Calculations on LiZn$_2$O$_3$ (C2/c) with MACE-MPA-0 (machine-learned potential) (remark: without LO-TO splitting) yield a highest-frequency Γ mode without LO–TO splitting of 423 cm^-1. With rev-vdW-DF2, we obtain for ScGe$_2$SbTe$_5$ (P3m1) (biaxial ε$_∥$ = -3%, (0001) plane) a relative change in the (0001) interplanar spacing of 2.426 %. Calculations on ordered Ge$_{0.5}$Si$_{0.5}$O$_2$ (Pmma) with PBE+D3 yield a calculated bandgap energy of 4.09 eV. Calculations on Ca2TiSnO6 (P4/mmm) with SCAN (remark: doubtful) yield a hole conductivity effective mass (directional harmonic mean) of 1.138 m₀. With rev-vdW-DF2, we obtain for Nb$_2$Mo$_2$Se$_3$Te$_5$ (P3m1) a calculated bandgap energy of 0.00 eV. With GGA-PBEsol, we obtain for Mn2SSe (P3m1) (remark: not the ground state) a magnetization M of 2.45 μ_B/atom. Calculations on TaMnZn (Ama2) with GGA-PBE yield a volume of 14.1 Å³ per atom. With r²SCAN, we obtain for anatase-type ZrO$_2$ (remark: without LO-TO splitting) a highest-frequency Γ mode without LO–TO splitting of 619 cm^-1. When ZrO2 (monoclinic, P21/c) is measured, the highest zone-centre phonon is 753 cm⁻¹ (powder, Raman spectroscopy). Calculations on a sheet of SnO$_2$ with GGA-PBE yield an average in-plane Young's modulus of the sheet of 110.5 N/m. With r²SCAN, we obtain for HgZnSSe (R3m) a volume of 24.3 Å³ per atom. Calculations on TaNbP4 (Cm) (+0.75% uniaxial strain along [100]) with GGA-PBE yield an energy difference ΔE with respect to the unstrained lattice of 0.928 meV per atom and a uniaxial stress (tension positive) of 2.526 GPa. Calculations on Ni$_2$AuSn (Cmcm) (biaxial ε$_∥$ = +1.2%, (001) plane) with PET-MAD-S 1.6 (machine-learned potential) yield a volume of 14.6 Å³ per atom. Calculations on NaLiTa$_2$S$_6$ (R3) with GGA-PBE yield a formation energy from the elements of -0.94 eV per atom. With SevenNet-l3i5 (machine-learned potential), we obtain for Hf4CN3 (Pmmm) a formation energy from the elements of -1.63 eV per atom. Calculations on Hf2Mo2CN3 (R-3m) with r²SCAN yield a volume of 11.0 Å³ per atom. With PBE+D3(BJ), we obtain for Al8Se7S (P3m1) a mass per unit volume of 3.450 g/cm³, an average nearest-neighbour interatomic distance of 2.434 Å, an a of 3.708 Å, a lattice constant c of 32.37 Å and an avg. NN distance at the Al site (4 neighbors) of 2.467 Å.